{"formula": "AlB2-type scandium diboride", "case": "-0.8% isotropic strain within the (10-10) plane", "xc": "CHGNet 0.3.0 (machine-learned potential)", "energy relative to the unstrained cell [meV/atom]": 0.963, "mean in-plane stress, positive in tension [GPa]": -1.839}
{"formula": "KBr", "sg": "Fm-3m", "case": "on the lattice of KI", "measured": "unstrained KBr (Fm-3m): band gap 7.4 eV", "xc": "LDA", "calculated band gap [eV]": 3.8}
{"formula": "ordered Al0.5In0.5Sb", "sg": "P-4m2", "xc": "PET-OMAD-S (machine-learned potential)", "volume [Å³/atom]": 32}
{"formula": "RbAuTe", "sg": "P63/mmc", "xc": "LDA", "formation energy [eV/atom]": -0.7}
{"formula": "NiTi2", "sg": "P-3m1", "xc": "PBEsol", "density [g/cm³]": 5.935, "mean distance to the nearest neighbour [Å]": 2.567, "lattice constant a [Å]": 2.838, "lattice constant c [Å]": 6.194, "mean distance from the Ti site to its 3 nearest neighbours [Å]": 2.567}
{"formula": "SiSe2 (silicon diselenide)", "sg": "P4_12_12", "xc": "PET-OMAD-S (machine-learned potential)", "elastic constant C44 [GPa]": 26.01, "Poisson's ratio (Hill average)": 0.153, "longitudinal speed of sound in a polycrystal [km/s]": 3.103, "transverse speed of sound in a polycrystal [km/s]": 1.986, "elastic Debye temperature [K]": 221.7}
{"formula": "NiAs-type SnCu", "case": "-2.4% isotropic strain within the (0001) plane", "measured": "unstrained SnCu (NiAs type (B8), P63/mmc): a = 4.2, c = 5.1 Å", "xc": "PBEsol", "lattice constant a [Å]": 4.023, "lattice constant c [Å]": 5.060, "density [g/cm³]": 8.533, "mean distance to the nearest neighbour [Å]": 2.588, "shortest distance from Sn to its first shell of neighbours [Å]": 2.645, "longest distance from Sn to its first shell of neighbours [Å]": 2.645}
{"formula": "γ''-NbNi3", "sg": "I4/mmm", "xc": "PBEsol", "density of states within about 0.2 eV of the Fermi level [states/eV per atom]": 0.414, "mean Fermi velocity [10⁵ m/s]": 4.066, "shear modulus (Hill average) [GPa]": 99.63, "Young's modulus (Hill average) [GPa]": 261.6, "elastic constant C11 [GPa]": 323.0, "elastic constant C12 [GPa]": 202.3}
{"formula": "TaCo2Al", "sg": "P4/mmm", "xc": "SevenNet-0 (machine-learned potential)", "bulk modulus [GPa]": 186}
{"formula": "LiPF6 (lithium hexafluorophosphate)", "sg": "R-3", "xc": "HSE06@PBE", "calculated smallest direct gap [eV]": 10.44}
{"formula": "BaAlSi", "sg": "P-6m2", "xc": "optB88-vdW", "calculated band gap [eV]": 0.0}
{"formula": "BAl2P3", "sg": "P3m1", "xc": "PET-MAD-S 1.6+D3(BJ) (machine-learned potential)", "mean lattice thermal conductivity at 300 K [W/(m K)]": 42.17, "lattice thermal conductivity across the c axis at 300 K [W/(m K)]": 40.01, "lattice thermal conductivity along the c axis at 300 K [W/(m K)]": 46.49, "mean lattice thermal conductivity at 300 K with a single isotope of each element [W/(m K)]": 42.38}
{"formula": "cubic lutetium dihydride", "case": "+2.25% isotropic strain within the (001) plane", "xc": "PET-MAD-S 1.6 (machine-learned potential)", "energy relative to the unstrained cell [meV/atom]": 6.927, "mean in-plane stress, positive in tension [GPa]": 4.667}
{"formula": "ilmenite-type MgGeO3", "sg": "R-3", "measured": "MgGeO3 (Pbca): optical gap 5.68 eV (polycrystal, 295 K, diffuse reflectance)", "xc": "HSE06@PBE", "calculated smallest direct gap [eV]": 5.827}
{"formula": "B2PSb", "sg": "R3m", "case": "[0001] axis strained uniaxially by -3%", "xc": "PBEsol", "volume [Å³/atom]": 14}
{"formula": "alpha-sodium cobalt oxide", "xc": "PBEsol", "calculated band gap [eV]": 0.8}